[PET-OMat-S (machine-learned potential)] MnCuGa2 (P4/mmm, no. 123): enthalpy of formation = -0.09 eV per atom
[PET-MAD-S 1.6 (machine-learned potential)] Ge4Sb2BrI (Cm, no. 8): enthalpy of formation = 0.06 eV per atom
[DFT (r2SCAN)] Sc2Sn2O7 (Fd-3m) (remark: doubtful: it includes the strain energy of another functional's geometry): enthalpy of formation = -2.68 eV per atom
[DFT (LDA)] BN (P-6m2) (remark: doubtful): hole eff. mass (directional harmonic avg.) = 0.879 m_e
[DFT (PBE)] ZnCu2 (I4/mmm, no. 139): ρ_calc = 8.356 g/cm³, ⟨dNN⟩ = 2.547 Å, length of lattice vector a = 3.028 Å, lattice parameter c = 8.346 Å, Zn-site bond length averaged over the 14 nearest neighbours = 2.723 Å
[PBEsol+D3(BJ)] In2GaAlSbAs3 (Cm, no. 8) (remark: doubtful: it includes the strain energy of another functional's geometry): enthalpy of formation = -0.12 eV per atom
[HSE06@PBE] In8Se5S3 (P3m1, no. 156): calculated bandgap = 1.08 eV
[PET-MAD-S 1.6 (machine-learned potential)] In3GaTe4 (I422, no. 97), -3% biaxial strain parallel to (110): mean atomic volume = 30.8 Å³ per atom
[r²SCAN+D3(BJ)-ATM] Ga2AlPAs2 (P3m1, no. 156), +1% biaxial strain parallel to (0001): mean atomic volume = 22.1 Å³ per atom
[DFT (PBEsol)] Na3ScF6 (P21/c): mean atomic volume = 13.1 Å³ per atom [measured: volume 13.20 Å³/atom (diffraction)]
[DFT (PBEsol)] Ba2SrSn3O9 (P4/mmm, no. 123), +1.5% biaxial strain parallel to (001): calculated bandgap = 0.70 eV
[LAK] Sr2FeBiO6 (P4/mmm, no. 123) (remark: doubtful: it includes the strain energy of another functional's geometry): enthalpy of formation = -2.10 eV per atom